According to BLYP+D3(BJ), copper silver oxide (CuAg7O4) (R-3m, no. 166) (+2% biaxial strain in the (10-10) plane, other dimensions held) (remark: doubtful: the gap is so narrow that the bands may be crossed or inverted) has a computed bandgap energy of 0.1 eV. According to PET-OMAD-S (machine-learned potential), ordered MgS0.5Se0.5 (P-4m2, no. 115) has a Hill shear modulus of 14.06 GPa, a Young's modulus (Voigt–Reuss–Hill average) of 38.56 GPa, an elastic constant C11 of 73.76 GPa, an elastic constant C12 of 30.68 GPa, an elastic constant C13 of 44.88 GPa and an elastic constant C33 of 59.89 GPa. According to WC, the Cu-Ni compound CuNi (P4/mmm, no. 123) has a magnetic moment of 0.2 Bohr magnetons per atom. At the PET-MAD-S 1.6 (machine-learned potential) level, silver bifluoride (AgHF2) (R-3m, no. 166) (remark: without LO-TO splitting) shows an ω_max(Γ) of 1439 cm^-1. At the PBE level, N2OSiTi (Cm, no. 8) shows a conduction-band effective mass of 1.85 mₑ. According to WC, yttrium scandium vanadium oxide (YScV2O6) (P-3m1, no. 164) (spins ferromagnetic) has a magnetic moment of 0.3 Bohr magnetons per atom. At the r2SCAN level, SbNbO4 (P-1) shows a lowest optical phonon frequency at Γ (imaginary shown as negative) of 47.34 cm^-1, an average high-frequency dielectric constant of 5.218 and a n_avg (long-wavelength limit, mean over directions) of 2.284. Experimentally, SbNbO4 (stibiocolumbite, Pna21) has a refractive index of 2.4588 (single crystal, at 589 nm, greatest principal value). According to MACE-MPA-0 (machine-learned potential), Ruddlesden–Popper bilayer strontium ruthenate (I4/mmm, no. 139) (+2% uniaxial strain along [100]) has an atomic volume of 14 Å^3/atom. Experiment gives unstrained Sr3Ru2O7 (I4/mmm) a volume of 12.96 Å³/atom (diffraction). At the GW (G₀W₀@LDA) level, ordered W0.5Mo0.5S2 (P-6m2, no. 187) (-1% biaxial strain in the (0001) plane) shows a computed bandgap energy of 1.3 eV. When unstrained W0.5Mo0.5S2 (alloy, P63/mmc) is measured, the band gap is 1.4 eV (photoluminescence at ambient conditions). According to r2SCAN, ordered NiSi0.25Ge0.75 (Pmn21, no. 31) (+3% uniaxial strain along [001], other dimensions held) (remark: doubtful) has a strain energy of 6.981 meV/atom. At the PET-OMat-S (machine-learned potential) level, niobium phosphide (NbP) (I41md, no. 109) shows an incompressibility of 180 GPa. In the lab, it shows a bulk modulus of 207 GPa (synchrotron XRD in a diamond anvil cell). According to PBE, LaCuHf2O6 (P4/mmm) (on the lattice of LaCuTi2O6) has a mean distance to the closest neighbouring atom of 2.093 Å and an average distance from the Hf site to its 6 nearest neighbors of 1.965 Å. According to GFN1-xTB (tight binding), ordered Si0.5Ge0.5 (P63/mmc, no. 194) has a mean density of states in a window of roughly ±0.2 eV centred on EF of 0.460 states/eV per atom, an avg. Fermi velocity vF of 6.459 10⁵ m/s and a total energy per atom referenced to the wurtzite (B4) structure of 355.2 meV/atom. According to r2SCAN, zirconium platinum silicide (ZrPtSi2) (Pmn21, no. 31) (remark: doubtful: it includes the strain energy of another functional's geometry) has an E_f of -0.7 eV atom⁻¹. According to PBEsol, half-Heusler BiCuMg has an atomic volume of 21 Å^3/atom. At the PBEsol level, ClGe2Sc3 (P-3m1, no. 164) (remark: without LO-TO splitting) shows an ω_max(Γ) of 271 cm^-1. At the r2SCAN+D3(BJ) level, zirconium diselenide (ZrSe2) (I41/amd, no. 141) shows a mass density of 5.257 g/cm³, a mean distance to the closest neighbouring atom of 2.660 Å, an a of 5.319 Å, a lattice constant c of 11.13 Å and a min. NN distance for Zr of 2.660 Å. In experiments on ZrSe2 (P-3m1), the density is 5.47 g/cm³. At the PBEsol level, ZrTiCo2As2 (P-4m2) (remark: without LO-TO splitting) shows an ω_max(Γ) of 298 cm^-1. At the r2SCAN+rVV10 level, Mg2Co3O5 (Imm2) shows a highest spin moment of any atom of 2.602 μ_B. At the PET-OMat-S+D3(BJ) (machine-learned potential) level, CdCl2-type nickel chloride (-3% biaxial strain in the (0001) plane) shows a strain energy of 13.07 meV/atom and an average in-plane stress (tensile positive) of -3.778 GPa. At the PBE level, ordered Sc0.5Al0.5N (R-3m, no. 166) shows a Hill shear modulus of 147.1 GPa, a Young's modulus (Voigt–Reuss–Hill average) of 360.8 GPa, an elastic constant C11 of 449.0 GPa, an elastic constant C12 of 122.4 GPa and an elastic constant C13 of 84.85 GPa. According to rev-vdW-DF2, orthorhombic GeS (Pnma) (-2% uniaxial strain along [001]) (remark: doubtful: the k-points may have missed a band edge, or a crossing of bands) has a reciprocal of the direction-averaged inverse hole effective mass of 0.441 mₑ. As measured, unstrained GeS (orthorhombic layered, Pnma) has a hole mass of 1.59 m_e (along b, 77 K, ARPES). At the LDA level, germane (GeH4) (Cmcm, no. 63) shows a mean density of states in a window of roughly ±0.2 eV centred on EF of 0.137 states/eV per atom. At the PBEsol level, the Sc-V-Ni-Au compound Sc2V2NiAu (P4/mmm, no. 123) shows a mass density of 7.832 g/cm³, a mean distance to the closest neighbouring atom of 2.697 Å, an a of 2.989 Å, a lattice constant c of 10.62 Å and an average distance from the Au site to its 12 nearest neighbors of 2.951 Å. At the GLLB-SC level, ordered Mg0.5Cd0.5Te (R3m, no. 160) (-1% biaxial strain in the (0001) plane) shows a reciprocal of the direction-averaged inverse hole effective mass of 0.316 mₑ. According to PBEsol, Pb2ZrHfO6 (I4mm) has a mass density of 9.114 g/cm³, a mean distance to the closest neighbouring atom of 2.130 Å, an a of 5.811 Å, a lattice constant c of 8.419 Å and an average distance from the Hf site to its 6 nearest neighbors of 2.074 Å. According to PBE, lanthanum lutetium aluminum oxide (LaLuAl2O6) (I-42m, no. 121) (at 3 GPa) has a conduction-band effective mass of 0.73 mₑ. At the PBEsol level, TiSiO4 (Cmmm) (+1.5% biaxial strain in the (001) plane, other dimensions held) shows a mean distance to the closest neighbouring atom of 1.842 Å, a minimum first-shell distance around O of 1.814 Å and a longest O bond length in the first coordination shell of 2.033 Å. At the PBE level, Mn3Co3Pt2 (P4mm) (+2% biaxial strain in the (001) plane) (remark: not the ground state) shows an atomic volume of 14 Å^3/atom. According to PBE+U, barium vanadium iron oxide (BaVFeO4) (Cm, no. 8) has a magnetic moment of 0.0 Bohr magnetons per atom. According to r2SCAN+D3(BJ), sulfuric acid (H2SO4) (P212121, no. 19) has a computed direct band gap of 7.173 eV. At the LDA level, WTaSi2 (P-6m2) shows a lowest optical phonon frequency at Γ (imaginary shown as negative) of 129.8 cm^-1.